Computed values

HSE06 gives K2PdSe2 [Immm, no. 71] a theoretical least direct gap of 2.35 eV. r²SCAN+rVV10 predicts that Li3Sc3Te2O12 [R3, no. 146] has a net magnetic moment of 0.00 μB per atom. HSE06 gives Ba3Er2O6 [Cmcm, no. 63] a density of 6.96 g/cm³ and an energy above competing phases of 32 meV/atom. r2SCAN predicts that SrV2O6 [C2/m] has a density of 3.66 g/cm³, an energy above competing phases of 10 meV/atom and a cohesive energy of 5.94 eV/atom. r2SCAN gives LiCaAgC4 [Cm, no. 8] a density of 2.84 g/cm³, an energy above competing phases of 369 meV/atom and a cohesive energy of 5.06 eV/atom. r²SCAN+U gives LiNi2MnO4 [C2/c, no. 15] a net magnetic moment of 0.00 μB per atom. PBE gives K2NbVF6 [Fm-3m, no. 225] a volume of 15.7 Å³ per atom. r2SCAN gives B3P3N8 [Pm, no. 6] a volume of 8.3 Å³ per atom. PBE gives Sc3Ga [Pm-3m, no. 221] a largest atomic moment of 0.32 μB, a magnetisation of 0.18 T, a size of the spin polarisation at Fermi level of 43 % and a lead of parallel spins over the best other order of 6.4 meV per magnetic atom. r2SCAN gives HfFe4P12 [Im-3, no. 204] a net magnetic moment of 0.00 μB per atom. When Al0.5In0.5P (alloy, F-43m) is measured, the smallest direct gap is 2.69 eV (film, 5 K). HSE06 predicts that CuPt-ordered InAlP2 [R3m, no. 160] has a theoretical band gap of 2.03 eV. In the lab, Fe(IO3)3 (P63) shows an ordered moment of 4.08 μB (for Fe, 1.6 K, neutron powder diffraction). r2SCAN gives Fe(IO3)3 [P63] a largest atomic moment of 3.92 μB, a magnetisation of 0.00 T and a lead of parallel spins over the best other order of -11 meV per magnetic atom. r2SCAN gives NaTl2LuF6 [C2/m, no. 12] (gap: HSE06, wavelength: 589, thickness: 500) a theoretical Kane energy of the transition across the least direct gap of 2.93 eV. r²SCAN0 gives KMgP3O9 [P-6c2] a theoretical least direct gap of 8.46 eV, a density of 2.71 g/cm³ and an energy above competing phases of -10 meV/atom. r2SCAN gives KAg3O2 [Cmme, no. 67] a net magnetic moment of 0.00 μB per atom. r2SCAN gives SrTaO2N [P4/mbm, no. 127] a net magnetic moment of 0.00 μB per atom. PBE predicts that LaCrN2 [P4/mmm, no. 123] has a volume of 13.3 Å³ per atom. r²SCAN+U gives Mn2FeTiO6 [P1, no. 1] a formation energy of -2.31 eV per atom. r²SCAN+rVV10 gives RbSrCl3 [Pnma, no. 62] a formation energy of -2.68 eV per atom. r²SCAN+U predicts that LiCdVO4 [Cmcm] has a net magnetic moment of 0.00 μB per atom. r2SCAN predicts that RbNi2O4 [P21/m] has a net magnetic moment of 0.14 μB per atom. r²SCAN+rVV10 predicts that HgCdSe2 [P-4m2, no. 115] has a bulk modulus of 54 GPa. PBE gives KU2Se6 [Immm] a largest atomic moment of 1.91 μB, a magnetisation of 0.19 T, a size of the spin polarisation at Fermi level of 92 % and a lead of parallel spins over the best other order of 0.0 meV per magnetic atom. r2SCAN gives RbYP2O6 [P-31c] a density of 3.51 g/cm³, an energy above competing phases of 48 meV/atom and a cohesive energy of 5.68 eV/atom.